Computed values

| formula | symmetry | functional | bulk modulus [GPa] | experiment |
|---|---|---|---|---|
| hexagonal GeSc2 | #194 | PET-OMAD-S (machine-learned potential) | 80 | - |
| ClKO3 phase II | - | DFT-PBEsol | 17 | - |
| cubic CuY | #221 | DFT-PBEsol | 78 | bulk modulus 70.1 GPa (single crystal, from measured single-crystal elastic constants) |
| cubic Br3FRb4 | #221 | PET-OMAD-S (machine-learned potential) | 15 | - |
| hexagonal AuGeLi | #194 | MACE-MPA-0 (machine-learned potential) | 73 | - |
| monoclinic TlBiTe2 (thallium bismuth telluride) | #12 | PET-OMAD-S (machine-learned potential) | 32 | - |
| B2 RuSc | - | AM05 | 155 | - |
| hexagonal Ga2La | #191 | DFT-PBEsol | 74 | - |